* CsPbI$_{2}$Br [Pnma, no. 62], geometry: r2SCAN-rVV10: GLLB-SC calculated band gap 3.04 eV
* terbium indium oxide (TbInO$_{3}$) [P6$_{3}$cm, no. 185], based on the r2SCAN crystal structure: CAM-B3LYP (remark: 4f levels left out) calculated band gap 6.55 eV
* TbN [Fm-3m]: B3LYP (remark: 4f levels left out) calculated band gap 1.31 eV
* perovskite KNiF3 [Pm-3m]: HSE06+D3 calculated band gap 6.23 eV [expt.: band gap = 6.2 eV (cubic perovskite, approximate value)]
* rock-salt MnO [Fm-3m]: r²SCANh calculated band gap 2.73 eV [expt.: band gap = 3.9 eV]
* orthorhombic CaSnO$_{3}$: r²SCANh calculated band gap 4.18 eV [expt.: optical gap = 4.44 eV (at an unstated temperature)]
* Ba2ZnWO6 [Fm-3m], on the r2SCAN structure: G0W0@r²SCAN calculated band gap 4.87 eV
* rock-salt VN [Fm-3m, no. 225]: r²SCAN0 calculated band gap 2.69 eV [expt.: band gap = 0 eV (NaCl type, a metal, no gap)]
* calcium aluminum oxide (Ca$_{12}$Al$_{14}$O$_{33}$) [I-4, no. 82]: GGA-PBEsol calculated band gap 2.06 eV [expt.: Ca12Al14O33 (I-43d): optical gap = 5.0 eV (approximate value, undoped insulating)]
* CoBr2 [P-3m1]: r²SCAN+D3 (remark: D3 may have made this false) calculated band gap 1.49 eV [expt.: CoBr2 (P-3m1): band gap = 3.0 eV (film, 1 layer, scanning tunnelling spectroscopy)]
* tetragonal scheelite BiVO4 [I41/a]: LAK calculated band gap 2.70 eV
* lanthanum lutetium selenide (La$_{3}$LuSe$_{6}$) [Pnnm, no. 58], geometry: r2SCAN-rVV10: CAM-B3LYP calculated band gap 3.66 eV [expt.: band gap = 1.26 eV (powder, diffuse reflectance)]